DFT results

Compound  Space group  System  Functional  Remark  Result  observed
Mo3 Nb1 O8  C2/m, No. 12  -  SCAN  doubtful: the average over energy may be far from the value at the Fermi level itself, and can even change the other way  density of states N(E) averaged over approximately E_F ± 0.4 eV 0.405 states/eV per atom  -
Al1 B1 N1 P1  R3m, No. 160  +2% (0001) biaxial strain  HSE06@PBE  -  calculated smallest direct gap 2.467 eV  -
siderite (FeCO3)  R-3c  on the lattice of MgCO3  GGA-PBEsol  -  nearest-neighbor distance averaged over all atoms 1.455 Å; mean bond length between the Fe site and its 6 nearest neighbours 2.102 Å  -
Al2 As2 P1 Sb1  I-4m2, No. 119  at p = 2 GPa  TPSS  -  calculated energy gap 0.00 eV  -
Mg10InPb  P-62m  -  PET-OMat-S (machine-learned potential)  -  G_H 11.66 GPa; Young's modulus (Voigt–Reuss–Hill average) 31.38 GPa; elastic stiffness coefficient c11 51.08 GPa; elastic stiffness coefficient c12 26.89 GPa; elastic stiffness coefficient c13 25.18 GPa; elastic stiffness coefficient c33 49.23 GPa  -
ZrTa6C7  R-3m  -2% uniaxial strain along [0001]  GGA-PBEsol  -  average transverse strain 0.544 %  -
CaZnO2  R3m  -  GGA-PBEsol  -  volume 14.4 A^3/atom  -
Hf1 N1 Ti1  Cmmm, No. 65  +1.2% uniaxial strain parallel to [001]  GGA-PBEsol  -  maximum distance from Ti to its first-shell neighbors 2.097 Å; average transverse strain -0.255 %  -
Cu1 Ge1 O2  P4/nmm, No. 129  with the lattice vectors of SnGeO2  rVV10  -  nearest-neighbor distance averaged over all atoms 2.039 Å; mean bond length between the Cu site and its 4 nearest neighbours 1.929 Å  -
CsCl-type ZrCu  -  -  LAK  -  density of states N(E) averaged over approximately E_F ± 0.2 eV 1.554 states/eV per atom; average v_F 2.551 10⁵ m/s  -
BaSrZr2O6  Pmm2  -  GGA-PBE  -  volume 14.9 A^3/atom  -
HfZrO4  P21/c  -  GGA-PBE  -  relative total energy (Pc phase taken as zero) 22.85 meV/atom  -
α-CsPbI3  Pm-3m, No. 221  -  GGA-PBEsol  -  volume 49.0 A^3/atom  CsPbI3 (Pnma): volume 47.46 Å³/atom (295 K, diffraction)
In1 N4 Sc3  C2/m, No. 12  ordering with C2/m symmetry, 42% of pairs unlike  PET-OMat-S (machine-learned potential)  -  volume 11.9 A^3/atom  -
Ge1 Ni3 Si3 Zr1  Pm, No. 6  -  GGA-PBEsol  -  volume 13.9 A^3/atom  -
Hf1 Ru2 Si2 Sr1  P4mm, No. 99  -  MACE-MPA-0 (machine-learned potential)  -  elastic stiffness coefficient c44 26.98 GPa; Hill-averaged Poisson ratio 0.301; longitudinal wave velocity of the polycrystalline aggregate 4.459 km/s; transverse sound velocity v_t of the polycrystalline aggregate 2.381 km/s; elastic Debye temperature θ_D 290.5 K  -